When AgBiO₂ in R-3m, rhombohedral is calculated with DFT (PBEsol), the shear modulus (Hill average) is 17.42 GPa, the Young's modulus (Hill average) is 49.33 GPa, the elastic constant C11 is 122.1 GPa, the elastic constant C12 is 62.33 GPa and the elastic constant C13 is 90.05 GPa.
When CdS in F-43m (on the lattice of CdSe) is calculated with DFT (r2SCAN), the shear modulus (Hill average) is 18.93 GPa, the Young's modulus (Hill average) is 47.49 GPa, the elastic constant C11 is 48.24 GPa, the elastic constant C12 is 24.22 GPa and the elastic constant C44 is 25.68 GPa. As measured, unstrained CdS (P63mc) has a Young's modulus of 45 GPa. As measured, unstrained CdS (hexagonal, P63mc) has a shear modulus of 15 GPa (polycrystal, 293 K).
When zinc-blende InSb is calculated with DFT (r2SCAN), the shear modulus (Hill average) is 22.41 GPa, the Young's modulus (Hill average) is 57.33 GPa, the elastic constant C11 is 63.20 GPa, the elastic constant C12 is 33.24 GPa, the elastic constant C44 is 29.37 GPa and the Poisson's ratio (Hill average) is 0.279. When InSb (F-43m) is measured, the shear modulus is 22.1 GPa (isotropic average of measured elastic constants), the Young's modulus is 61.9 GPa (zincblende, isotropic polycrystal average), the C11 is 67 GPa (single crystal, 298 K), the C12 is 37.9 GPa, the C44 is 30.2 GPa (cubic, single crystal, 298 K) and the Poisson's ratio is 0.298 (isotropic average of measured elastic constants).
When wurtzite AsGa is calculated with GFN1-xTB (tight binding), the shear modulus (Hill average) is 28.08 GPa, the Young's modulus (Hill average) is 71.71 GPa, the elastic constant C11 is 95.55 GPa, the elastic constant C12 is 36.20 GPa, the elastic constant C13 is 25.57 GPa and the elastic constant C33 is 116.3 GPa. Experimentally, AsGa (F-43m) has a shear modulus of 46.6 GPa and a Young's modulus of 116 GPa.
We ran MACE-MPA-0 (machine-learned potential) on L12 Pt₃Zn in Pm-3m, cubic and found that its shear modulus (Hill average) is 65.32 GPa, its Young's modulus (Hill average) is 176.8 GPa, its elastic constant C11 is 253.8 GPa, its elastic constant C12 is 175.0 GPa, its elastic constant C44 is 91.65 GPa and its Poisson's ratio (Hill average) is 0.353.
We ran MACE-MPA-0 (machine-learned potential) on CuRu in R-3m, rhombohedral and found that its shear modulus (Hill average) is 78.20 GPa, its Young's modulus (Hill average) is 208.9 GPa, its elastic constant C11 is 354.7 GPa, its elastic constant C12 is 195.4 GPa, its elastic constant C13 is 125.7 GPa and its elastic constant C33 is 318.4 GPa.
We ran PET-OMAD-S (machine-learned potential) on In₆Se₇ in P2₁/m, monoclinic and found that its shear modulus (Hill average) is 16.89 GPa, its Young's modulus (Hill average) is 44.06 GPa, its Poisson's ratio (Hill average) is 0.304, its longitudinal speed of sound in a polycrystal is 3.093 km/s, its transverse speed of sound in a polycrystal is 1.642 km/s and its elastic Debye temperature is 186.1 K.
We ran DFT (r2SCAN) on Cd₄O₄SbY in P4/mmm, tetragonal (on the lattice of YCd4AsO4) and found that its shear modulus (Hill average) is 36.84 GPa, its Young's modulus (Hill average) is 99.92 GPa, its elastic constant C11 is 182.8 GPa, its elastic constant C12 is 105.8 GPa and its elastic constant C13 is 77.94 GPa.
We ran PET-MAD-S 1.6 (machine-learned potential) on PtSn₂ in Fm-3m, cubic (on the lattice of PtGa2) and found that its shear modulus (Hill average) is 46.42 GPa, its Young's modulus (Hill average) is 133.4 GPa, its elastic constant C11 is 437.7 GPa, its elastic constant C12 is 314.3 GPa, its elastic constant C44 is 38.33 GPa and its Poisson's ratio (Hill average) is 0.437.
When BaHfO₆SrTi in Pmmm, orthorhombic is calculated with SevenNet-0 (machine-learned potential), the shear modulus (Hill average) is 95.36 GPa and the Young's modulus (Hill average) is 239.8 GPa.
We ran PBEsol+D3 on AlN in P63/mmc and found that its shear modulus (Hill average) is 194.0 GPa, its Young's modulus (Hill average) is 461.6 GPa, its energy relative to the rocksalt structure is 196.2 meV/atom, its Poisson's ratio (Hill average) is 0.190 and its longitudinal speed of sound in a polycrystal is 11.22 km/s. In experiments on AlN (P63mc), the shear modulus is 131 GPa (ceramic, average over several tests, plate impact tests), the Young's modulus is 310 GPa (ceramic, 99.8% purity) and the Poisson's ratio is 0.238 (ceramic, hot pressed, 1% porosity). In experiments on AlN (wurtzite, P63mc), the longitudinal speed of sound is 10127 m/s.
We ran GFN1-xTB (tight binding) on fcc Cu and found that its shear modulus (Hill average) is 18.38 GPa, its Young's modulus (Hill average) is 50.81 GPa, its elastic constant C11 is 86.77 GPa, its elastic constant C12 is 64.66 GPa, its elastic constant C44 is 25.83 GPa and its Poisson's ratio (Hill average) is 0.382. As measured, it has a shear modulus of 46 GPa (99.90% pure), a Young's modulus of 120 GPa (hard drawn), a C11 of 168.4 GPa (single crystal, 300 K), a C12 of 122 GPa, a C44 of 75.4 GPa (fcc) and a Poisson's ratio of 0.343 (annealed).
When ordered Hf₀.₂₅Zr₀.₇₅S₂ in C222, orthorhombic is calculated with DFT (LDA), the shear modulus (Hill average) is 37.87 GPa, the Young's modulus (Hill average) is 94.34 GPa, the Poisson's ratio (Hill average) is 0.246, the longitudinal speed of sound in a polycrystal is 5.043 km/s, the transverse speed of sound in a polycrystal is 2.928 km/s and the elastic Debye temperature is 344.2 K.
When Pd₂PtRuSi₈ in Pmm2, orthorhombic is calculated with PET-OMat-S (machine-learned potential), the shear modulus (Hill average) is 9.48 GPa and the Young's modulus (Hill average) is 27.81 GPa.
When As₃B₄In₃Sb₄ in R3m, rhombohedral is calculated with PET-OMAD-S (machine-learned potential), the shear modulus (Hill average) is 24.30 GPa, the Young's modulus (Hill average) is 65.29 GPa, the elastic constant C11 is 97.53 GPa, the elastic constant C12 is 41.82 GPa, the elastic constant C13 is 55.84 GPa and the elastic constant C33 is 138.4 GPa.
We ran PET-OMat-S (machine-learned potential) on Ca₂CdMgO₄ in P3m1, trigonal and found that its shear modulus (Hill average) is 32.20 GPa, its Young's modulus (Hill average) is 86.63 GPa, its elastic constant C11 is 119.7 GPa, its elastic constant C12 is 90.86 GPa, its elastic constant C13 is 61.48 GPa and its elastic constant C33 is 174.8 GPa.
When NbPt₂Sc in Amm2, orthorhombic is calculated with MACE-MPA-0 (machine-learned potential), the shear modulus (Hill average) is 31.70 GPa, the Young's modulus (Hill average) is 88.98 GPa, the Poisson's ratio (Hill average) is 0.404, the longitudinal speed of sound in a polycrystal is 3.965 km/s, the transverse speed of sound in a polycrystal is 1.595 km/s and the elastic Debye temperature is 206.8 K.
When Ga2Al3N4As in Imm2 is calculated with MACE-MPA-0 (machine-learned potential), the shear modulus (Hill average) is 65.33 GPa, the Young's modulus (Hill average) is 169.5 GPa, the Poisson's ratio (Hill average) is 0.297, the Vickers hardness (empirical estimate) is 9.865 GPa, the longitudinal speed of sound in a polycrystal is 7.129 km/s and the transverse speed of sound in a polycrystal is 3.829 km/s.
We ran PET-OMat-S (machine-learned potential) on Ag₃B₂Zr in P6/mmm, hexagonal and found that its shear modulus (Hill average) is 53.58 GPa, its Young's modulus (Hill average) is 142.5 GPa, its elastic constant C11 is 183.2 GPa, its elastic constant C12 is 116.5 GPa, its elastic constant C13 is 111.9 GPa and its elastic constant C33 is 212.6 GPa.
We ran GFN1-xTB (tight binding) on zinc-blende Si₀.₅Ge₀.₅ and found that its shear modulus (Hill average) is 39.22 GPa, its Young's modulus (Hill average) is 100.5 GPa, its elastic constant C11 is 114.5 GPa, its elastic constant C12 is 57.29 GPa and its elastic constant C44 is 48.45 GPa.
When CaO₃Ti in Pm-3m, cubic (on the lattice of SrTiO3) is calculated with DFT (PBE), the shear modulus (Hill average) is 93.49 GPa, the Young's modulus (Hill average) is 230.5 GPa, the elastic constant C11 is 270.9 GPa, the elastic constant C12 is 80.42 GPa and the elastic constant C44 is 92.35 GPa. Experimentally, CaO3Ti (perovskite, Pnma) has a shear modulus of 104 GPa (isotropic aggregate value).
When BiSbSe₃ in P2₁/m, monoclinic is calculated with PET-OMAD-S+D3(BJ) (machine-learned potential), the shear modulus (Hill average) is 25.07 GPa, the Young's modulus (Hill average) is 64.26 GPa and the Poisson's ratio (Hill average) is 0.282.
When PtSe in P4₂/mmc, tetragonal is calculated with DFT (r2SCAN), the shear modulus (Hill average) is 25.24 GPa, the Young's modulus (Hill average) is 70.70 GPa, the elastic constant C11 is 172.2 GPa, the elastic constant C12 is 48.56 GPa and the elastic constant C13 is 106.6 GPa.
When chalcopyrite LiInTe2 in I-42d is calculated with DFT (PBE), the shear modulus (Hill average) is 10.69 GPa, the Young's modulus (Hill average) is 27.86 GPa, the elastic constant C11 is 31.47 GPa, the elastic constant C12 is 17.42 GPa and the elastic constant C13 is 20.01 GPa.